Simulation summary

OFR2 predicts that ZrAg2In4 [P4/mmm] has a density of states within about 0.2 eV of the Fermi level of 0.309 states/eV per atom.
rVV10 gives CdSnS<sub>2</sub> [Amm2] a density of states within about 0.2 eV of the Fermi level of 0.209 states/eV per atom and a mean Fermi velocity of 3.940 10⁵ m/s.
TM gives CrMo3Ru2 [R-3m] (-2.4% biaxial strain in the (11-20) plane) a density of states within about 0.2 eV of the Fermi level of 0.681 states/eV per atom, an energy relative to the unstrained cell of 26.65 meV/atom and a mean in-plane stress, positive in tension of -12.10 GPa.
r²SCAN gives BaAuZnIn [R3m] a density of states within about 0.2 eV of the Fermi level of 0.742 states/eV per atom and a mean Fermi velocity of 3.950 10⁵ m/s.
HISS predicts that HfPd<sub>2</sub>Zn [P6<sub>3</sub>/mmc] has a density of states within about 0.2 eV of the Fermi level of 0.427 states/eV per atom.
GGA-PBEsol predicts that Nb<sub>3</sub>Sn [Pm-3n] (in the unit cell of Mo<sub>3</sub>Sn) has a density of states within about 0.2 eV of the Fermi level of 1.294 states/eV per atom.
HSE predicts that Y3LiCu2 [P4/mmm] has a density of states within about 0.2 eV of the Fermi level of 0.519 states/eV per atom, a shear modulus (Hill average) of 27.36 GPa, a Young's modulus (Hill average) of 68.82 GPa, an elastic constant C11 of 92.53 GPa, an elastic constant C12 of 30.62 GPa and an elastic constant C13 of 32.64 GPa.
When unstrained Fe3Ga (Fm-3m) is measured, the ordered moment is 1.7 μB (for Fe). GGA-PBEsol predicts that L12 Fe<sub>3</sub>Ga (+2% biaxial strain in (001), no Poisson relaxation) has a density of states within about 0.2 eV of the Fermi level of 0.514 states/eV per atom, a mean Fermi velocity of 2.640 10⁵ m/s, a spin polarisation near the Fermi level of -25.49 %, a largest spin moment on one atom of 2.415 μB, an energy relative to the unstrained cell of 10.34 meV/atom and a mean in-plane stress, positive in tension of 7.025 GPa.
HSE predicts that SiGe<sub>4</sub>C [P3m1] (at 6 GPa) has a density of states within about 0.2 eV of the Fermi level of 0.051 states/eV per atom.
SCAN predicts that Ba<sub>3</sub>PdAs<sub>4</sub> [Immm] has a density of states within about 0.2 eV of the Fermi level of 0.228 states/eV per atom.
WC predicts that LaN [P6<sub>3</sub>/mmc] has a density of states within about 0.2 eV of the Fermi level of 0.099 states/eV per atom.
WC gives LuNi2P2 [P-3m1] a density of states within about 0.2 eV of the Fermi level of 0.766 states/eV per atom.
MS2 gives W<sub>2</sub>Ru [Cmmm] a density of states within about 0.2 eV of the Fermi level of 0.785 states/eV per atom.
LDA (VWN) predicts that HfAu<sub>4</sub>Ag [C2/m] (remark: doubtful: the cell's symmetry or starting geometry may have kept it from a lower structure) has a density of states within about 0.2 eV of the Fermi level of 0.513 states/eV per atom.
GGA-PBEsol predicts that TiNbSi<sub>4</sub> [F222] has a density of states within about 0.2 eV of the Fermi level of 0.261 states/eV per atom, a shear modulus (Hill average) of 131.0 GPa, a Young's modulus (Hill average) of 312.6 GPa, a Drude plasma energy (mean over directions) of 4.206 eV, a resistivity times mean free path, ρλ (mean over directions) of 19.63 10⁻¹⁶ Ω m² and a Poisson's ratio (Hill average) of 0.193.
r2SCAN+rVV10 predicts that Sn<sub>3</sub>TeS<sub>2</sub>Se<sub>3</sub> [P3m1] (in the unit cell of Pt<sub>3</sub>TeS<sub>2</sub>Se<sub>3</sub>) has a density of states within about 0.2 eV of the Fermi level of 0.138 states/eV per atom.
r²SCAN gives IrRhCuSi [F-43m] a density of states within about 0.2 eV of the Fermi level of 0.320 states/eV per atom, a mean Fermi velocity of 6.679 10⁵ m/s, a Drude plasma energy (mean over directions) of 5.857 eV and a resistivity times mean free path, ρλ (mean over directions) of 11.19 10⁻¹⁶ Ω m².
HSE predicts that AuSb [Cmcm] (remark: doubtful: it relaxed to a cell whose proportions differ from the given one's by over 8%) has a density of states within about 0.2 eV of the Fermi level of 0.291 states/eV per atom and a mean Fermi velocity of 8.054 10⁵ m/s.
HSE predicts that LaGe<sub>5</sub> [Immm] has a density of states within about 0.2 eV of the Fermi level of 0.352 states/eV per atom.
HSE predicts that Ir<sub>2</sub>ZnGe [Fm-3m] (in the unit cell of Ni<sub>2</sub>ZnGe) has a density of states within about 0.2 eV of the Fermi level of 0.186 states/eV per atom and a mean Fermi velocity of 5.982 10⁵ m/s.
r2SCAN-L gives Sc2RhPd [P4/mmm] a density of states within about 0.2 eV of the Fermi level of 0.561 states/eV per atom and a mean Fermi velocity of 5.031 10⁵ m/s.
WC predicts that PbTe<sub>3</sub> [P4/mmm] (remark: doubtful: the k-mesh, or the interpolation on it, may be too coarse) has a density of states within about 0.2 eV of the Fermi level of 0.431 states/eV per atom and a mean Fermi velocity of 10.75 10⁵ m/s.
r²SCAN gives HgSnAsSb [I2<sub>1</sub>2<sub>1</sub>2<sub>1</sub>] a density of states within about 0.2 eV of the Fermi level of 0.051 states/eV per atom.
vdW-DF3-opt2 predicts that Co3PtSi4 [R3] (on the lattice of Co3NiSi4) has a density of states within about 0.2 eV of the Fermi level of 0.396 states/eV per atom.
MS-B86bl predicts that CrB [Cmcm] has a density of states within about 0.2 eV of the Fermi level of 0.605 states/eV per atom and a mean Fermi velocity of 3.577 10⁵ m/s.
r²SCAN gives Mg<sub>4</sub>ZnGa [I422] a density of states within about 0.2 eV of the Fermi level of 0.365 states/eV per atom.
In experiments on unstrained MnAl (τ, P4/mmm), the ordered moment is 1.94 μB (for Mn). HSE03 gives τ-MnAl [P4/mmm] (-0.8% biaxial strain in the (110) plane) a density of states within about 0.2 eV of the Fermi level of 0.387 states/eV per atom, a spin polarisation near the Fermi level of -49.10 % and a largest spin moment on one atom of 3.903 μB.
r²SCAN predicts that orthorhombic PtSi [Pnma] ((100) biaxial strain, ε = -1.5%) has a density of states within about 0.2 eV of the Fermi level of 0.230 states/eV per atom, an energy relative to the unstrained cell of 7.140 meV/atom and a mean in-plane stress, positive in tension of -4.951 GPa.
HSE gives Li2PdSb [F-43m] a density of states within about 0.2 eV of the Fermi level of 0.267 states/eV per atom and a mean Fermi velocity of 9.451 10⁵ m/s.
HSE predicts that YRuGa [P-62m] has a density of states within about 0.2 eV of the Fermi level of 0.491 states/eV per atom.
r²SCAN gives YNiAl5 [P4/mmm] a density of states within about 0.2 eV of the Fermi level of 0.303 states/eV per atom.
PBEsol+SOC predicts that MnCo2Al [Fm-3m] (+2.4% biaxial strain in the (111) plane, other dimensions held) has a density of states within about 0.2 eV of the Fermi level of 0.623 states/eV per atom, a largest spin moment on one atom of 2.723 μB and a largest orbital moment on one atom, in size of 0.017 μB.